Calculated properties

1. rhombohedral Pt₂Au₃ (space group No. 166): r²SCAN net magnetic moment 0.00 μB per atom
2. Ba4GeP4 (space group P-43n): r2SCAN+rVV10 surface energy of the lowest termination of (001) 0.545 J/m²
3. cubic Sr₆SnO₈ (space group No. 225): evGW0 calculated band gap 4.88 eV
4. Sc6TcPd5 (space group Cmmm), (132) surface: GGA-PBEsol surface energy 1.51 J/m²
5. hexagonal TiCoGe (space group No. 189): r²SCAN net magnetic moment 0.00 μB per atom
6. monoclinic Ba₂Cu₂O₃ (space group No. 12): r2SCANh calculated band gap 3.13 eV
7. monoclinic Hg₄SiS₆ (space group No. 9): r2SCAN+rVV10 volume 23.2 Å³ per atom [experiment: volume = 22.96 Å³/atom (diffraction)]
8. rhombohedral Hf₄C₃N (space group No. 166): r²SCAN formation energy -1.34 eV per atom